Computed values

When the (001) surface of CdO (space group Fm-3m) (16.7 Å film) is calculated with PBE+D3(BJ), the work function is 5.03 eV.
We ran BLYP on the (010) surface of FeNiB2 (space group Pmn21) (10.2 Å film) and found that its work function is 3.98 eV.
We ran DFT (PBEsol) on a (100)-oriented surface of titanium chromium nitride (Ti3Cr2N5) (space group C2/m) (8.4 Å film) and found that its work function is 4.56 eV.
In the lab, TiSi2 (Fddd) shows a work function of 4 eV. When the (001) surface of C54 TiSi2 (space group Fddd) (8.5 Å film) is calculated with DFT (PBEsol), the work function is 3.77 eV.
When a Se_{Te} center (site 3 of 3) in a sheet of ordered HfTe1.5S1.5 (under +1% of biaxial strain in its plane, 1 in 12) is calculated with r2SCAN meta-GGA, the work function is 4.84 eV.
When a film with its surfaces parallel to the (110) planes of FeAl (iron monoaluminide) (about 8 Å thick, with Rh for the outermost Al) is calculated with RPBE, the work function is 4.14 eV.
Experimentally, CoSi (P213) has a work function of 4.87 eV (polycrystal). We ran DFT (PBEsol) on the (001) surface of B20 CoSi (space group P213) (8.8 Å film) and found that its work function is 4.60 eV.
When a (001)-oriented surface of RuRh intermetallic (space group C2/m) (4.6 Å film) is calculated with DFT (PBE), the work function is 4.66 eV.
We ran PBE+D3(BJ) on a nanosheet of ZrTiPTe2 (space group R3m) (2 layers) and found that its work function is 5.00 eV.
When a sheet of WSSe (space group R3m) (4 layers) is calculated with PBE+D3(BJ) (remark: doubtful), the work function is 5.61 eV.
We ran r2SCAN+rVV10 on a film with its surfaces parallel to the (111) planes of LaBi3 intermetallic (about 9 Å thick, with Pb for the outermost Bi) and found that its work function is 3.61 eV.
When GeSe (Pnma) is measured, the work function is 5.27 eV (photoemission). We ran rev-vdW-DF2 on a nanosheet of rhombohedral germanium selenide (space group R3m) (3 layers) (remark: doubtful) and found that its work function is 5.32 eV.
When the (110) surface of TiVCN (space group P4/mmm) (10.4 Å film) is calculated with r2SCAN+rVV10, the work function is 3.80 eV.
When a (100) film of NiSb2 (about 10 Å thick, with Pb for the outermost Sb) is calculated with DFT (PBEsol), the work function is 4.07 eV.
When the (001) surface of Nb4N5 (space group I4/m) (6.4 Å film) is calculated with rev-vdW-DF2, the work function is 3.42 eV.
When a (110)-oriented surface of B2 CuPd (space group Pm-3m) (6.3 Å film) is calculated with DFT (PBEsol), the work function is 5.18 eV.
We ran PBEsol+D3(BJ) on a film with its surfaces parallel to the (010) planes of Zn2Al3 intermetallic (about 14 Å thick ({110} on the underlying cubic axes), with Ga for the outermost Al) and found that its work function is 4.26 eV.
We ran DFT (PBEsol) on the (11-20) surface of ZrMoN2 (space group P-6m2) (7.3 Å film) and found that its work function is 3.82 eV.
We ran HSEsol on a Te_{Sb}^{0} center in a sheet of BiSbTe3 (20-atom cell) (remark: doubtful: a missing or small moment may come from starting with too little spin, or none) and found that its work function is 5.07 eV.
We ran DFT (PBE) on a (100)-oriented surface of cobalt nickel silicide (Co2NiSi6) (space group I4/mmm) (7.5 Å film) and found that its work function is 5.00 eV.
We ran DFT (PBEsol) on a (110) film of CuZn (about 8 Å thick, with Ag for the outermost Cu) and found that its work function is 4.55 eV.
We ran DFT (PBE) on a (11-20)-oriented surface of TaSiC2 (space group R3m) (4.8 Å film) and found that its work function is 4.24 eV.
We ran r2SCAN meta-GGA on a (001)-oriented surface of TaSTe (space group F-43m) (16.0 Å film) and found that its work function is 4.77 eV.
When a (100)-oriented surface of titanium vanadium silicide (TiVSi2) (space group Immm) (3.4 Å film) is calculated with DFT (PBE), the work function is 3.68 eV.
We ran optB88-vdW on a (001)-oriented surface of AuCuSn2 intermetallic (space group Pnnm) (4.4 Å film) and found that its work function is 4.53 eV.
When a (110)-oriented surface of LiAg2Cd intermetallic (space group Fm-3m) (4.6 Å film) is calculated with DFT (PBEsol), the work function is 3.77 eV.
When a (10-10)-oriented surface of IrCo intermetallic (space group P63/mmc) (4.6 Å film) is calculated with DFT (PBE) (remark: not the ground state), the work function is 5.19 eV.
When a (100)-oriented surface of ordered CoGe0.5Si0.5 (space group P21) (9.1 Å film) is calculated with PW91, the work function is 4.42 eV.
We ran DFT-LDA on a nanosheet of InSbSe3 and found that its work function is 5.30 eV.
When a (100)-oriented surface of MgIn3 intermetallic (space group I4/mmm) (6.9 Å film) is calculated with PBE+D3(BJ), the work function is 3.97 eV.
We ran AM05 on the (11-20) surface of LiVO2 (space group R-3m) (4.1 Å film) and found that its work function is 2.83 eV.
When a (0001)-oriented surface of WSn2 intermetallic (space group P6222) (10.0 Å film) is calculated with DFT (PBEsol), the work function is 4.32 eV.